formula, symmetry, system, lab value, theory, remark, result
chromium vanadium tungsten nitride CrV₂WN₄, "P6̄m2, #187", -, -, PET-OMat-S (machine-learned potential), -, elastic stiffness constant C44 173.5 GPa; Poisson's ratio ν_H in the Hill approximation 0.244; polycrystalline longitudinal sound velocity 8.245 km s⁻¹; polycrystalline transverse sound velocity 4.800 km s⁻¹; elastic-constant Debye temperature T_D 763.1 K
cadmium mercury zinc telluride CdHg₃Zn₃Te₇, "R3m, #160", (0001)-plane biaxial strain: -2.4%, -, HSE06, -, computed E_gap 0.7 eV
rock-salt TaC, -, "(111) in-plane biaxial strain of -3.6%, no out-of-plane cell relaxation", -, r2SCAN, -, density of states within about 0.2 eV of the Fermi energy 0.274 states/eV per atom; mean Fermi speed 10.64 10⁵ m/s; strain energy 79.66 meV/atom; ⟨σ_∥⟩ (tension positive) -34.59 GPa
intermetallic Ir₇Ni, "Fm3̄m, #225", -, -, PBEsol, -, softest optical mode frequency at q = 0 (negative if unstable) 92.64 cm^-1
B2 PdAl, Pm-3m, on the lattice of PdGa, -, r2SCAN, -, mean nearest-neighbor separation 2.665 Å; average nearest-neighbor distance at the 8-coordinate Al site 2.665 Å
silver lithium tungsten oxide AgLiWO₄, "I4̄, #82", lattice fixed to that of NaLiWO₄, -, GW (G0W0@HSE06), -, computed minimum direct band gap 5.934 eV
W, "I4/mmm, #139", -, "W (Im-3m): band gap 0 eV (a metal, no gap)", PBEsol+SOC, -, computed E_gap 0.0 eV
vanadium rhenium silicide V₅Re₆Si, "Cmmm, #65", -, -, PBEsol, -, volume per atom 14 Å³ per atom
Al5Ga3N4As4, Cm, -, -, LDA, -, computed E_gap 0.0 eV
intermetallic NiAg₄, "Immm, #71", -, -, EAM (force field), -, softest optical mode frequency at q = 0 (negative if unstable) 59.20 cm^-1
B1 NbC, -, applied [110]–[001] shear of +1.12%, -, r2SCAN, -, strain energy 0.753 meV/atom; shearing stress 1.990 GPa
C₂₂H₁₀Cl₄N₂, "P1̄, #2", at 1 gigapascals, -, DD-RSH-CAM, -, computed minimum direct band gap 2.959 eV
uranium copper phosphide UCuP₂, "I4/mmm, #139", (001)-plane biaxial strain: +1.5%, "UCuP2 (I4/mmm): net moment 0.245 μB/atom (by magnetic measurements, on a single crystal)", AM05, -, net magnetization 0.4 μB/atom
CsGeO6Br, P312, -, -, r2SCAN, doubtful: two programs disagree under PBEsol, computed minimum direct band gap 2.252 eV
intermetallic MoIr₃Co₂, "C2/m, #12", -, -, PBEsol, without LO-TO splitting, ω_max(Γ) 263 cm^-1
intermetallic Pd₂Cu₅, "C2/c, #15", -, -, EAM (force field), -, softest optical mode frequency at q = 0 (negative if unstable) 71.49 cm^-1
potassium indium gallium antimonide K₂InGaSb₂, "Cm, #8", -, -, r2SCAN, doubtful: the gap is so narrow that the bands may be inverted, hole effective mass m_h* harmonically averaged over directions 0.423 m0
IrCuAl2, Cmme, -0.8% uniaxial strain along [010], -, PET-OMat-S (machine-learned potential), -, volume per atom 14 Å³ per atom
Hf2RhCu3Al2, P3m1, -, -, PET-OMat-S (machine-learned potential), -, elastic stiffness constant C44 58.40 GPa; Poisson's ratio ν_H in the Hill approximation 0.305; polycrystalline longitudinal sound velocity 4.837 km s⁻¹; polycrystalline transverse sound velocity 2.562 km s⁻¹; elastic-constant Debye temperature T_D 341.1 K
intermetallic Zr₆RuIn₂, "P6̄2m, #189", -, -, HSE06, -, computed E_gap 0.0 eV
intermetallic RhGa₂Al₆, "P6̄2m, #189", -, -, PET-OMat-S (machine-learned potential), -, ΔE_f -0.3 eV/atom
Ti4InPbN2, P-6m2, -3.6% biaxial strain in the (0001) plane, -, PBEsol, -, density of states within about 0.2 eV of the Fermi energy 0.544 states/eV per atom; strain energy 21.34 meV/atom; ⟨σ_∥⟩ (tension positive) -7.078 GPa
intermetallic Mg₄La₂NdPd₄, "Immm, #71", -, -, PBEsol, -, mass per unit volume 6.486 g/cc; mean nearest-neighbor separation 2.806 Å; lattice parameter a 4.112 Å; cell parameter along the b axis 8.033 Å; c 14.65 Å; average nearest-neighbor distance at the 9-coordinate Pd site 2.957 Å
BiSeI, P21/m, +1% biaxial strain in the (100) plane, -, r²SCAN+D3(BJ), -, largest I–ligand distance in the first coordination shell 3.350 Å; strain perpendicular to the (100) plane -1.383 %